DFT results

In experiments on bulk LaVO4 (monoclinic monazite, P21/c), the band gap is 3.4 eV (powder, 300 K, diffuse reflectance). the (100) LaVO4 surface (P4/nbm) (5.7 Å film) was studied in hybrid DFT (HSE06), where its calculated band-gap energy equals 4.92 eV. Mg2Zn4GeO8 (I4/mmm) was studied in DFT-LDA, where its cell volume per atom equals 9.8 Å3/atom. A (100) slab of Ti2RuSi2 (about 9 Å thick (on the ordered crystal's own axes), with Hf for the outermost Ti) was studied in hybrid DFT (HSE06), where its near-Fermi-level density of states (DOS, window half-width ≈ 0.2 eV) equals 0.395 states/eV per atom. the (10-10) La3In2Ge surface (P-3m1) (9.3 Å film) was studied in AM05, where its near-Fermi-level density of states (DOS, window half-width ≈ 0.2 eV) equals 1.016 states/eV per atom. LaRuIrGa2 (I-4m2) was studied in MACE-MPA-0 (machine-learned potential), where its ΔEf equals -0.61 eV/atom. Within DFT (r2SCAN), the (100) CuZn2Al surface (I4/mmm) (7.5 Å film) is found to have a surface energy of 1.24 J/m2. Zr2C (R-3m) was studied in DFT (r2SCAN), where its lattice parameter a equals 3.339 Å, its c equals 16.16 Å, its volumetric mass density equals 6.209 g cm⁻³, its average nearest-neighbour interatomic distance equals 2.299 Å and its closest atom–atom distance equals 2.299 Å. Within DFT (r2SCAN), the (11-20) MgIr2Zn6 surface (R-3m) (10.9 Å film) is found to have a surface energy of 1.18 J/m2.